Calculated properties

At the r2SCAN+rVV10 level, cubic GeTe shows a calculated E$_{g}$ (direct) of 0.12 eV and a calculated band gap with SOC of 0.00 eV. Experimentally, GeTe (distorted rock salt, R3m) has a band gap of 0.6 eV.